DFT results

We ran HSE06 on Heusler Co2MnGa (Fm-3m) and found that its theoretical band gap is 0.00 eV. When it is measured, the band gap is 0 eV (a metal, no gap).

When trigonal RbGeSbBr₆ (P312, No. 149) is calculated with HSE06, the theoretical band gap is 3.41 eV.

We ran HSE06 on hexagonal Zr₄AuSnC₂ (P6̄m2, No. 187) and found that its theoretical band gap is 0.00 eV.

We ran WC on YRh2Ga2C (Fmmm) and found that its theoretical band gap is 0.00 eV.

When tetragonal LaYSbC₂ (I4mm, No. 107) (lattice fixed to that of LaYSbO₂) is calculated with HSE06, the theoretical band gap is 0.00 eV.

We ran HSE06 on rhombohedral GaAl₆P₄As₃ (R3m, No. 160) and found that its theoretical band gap is 2.03 eV.

When RbCdTlCl6 (P312) (on the lattice of CsCdTlCl6) is calculated with evGW@r²SCAN, the theoretical band gap is 5.80 eV.

When SrAl2TiO6 (R-3) (on the lattice of BaAl2TiO6) is calculated with HSE06, the theoretical band gap is 4.99 eV.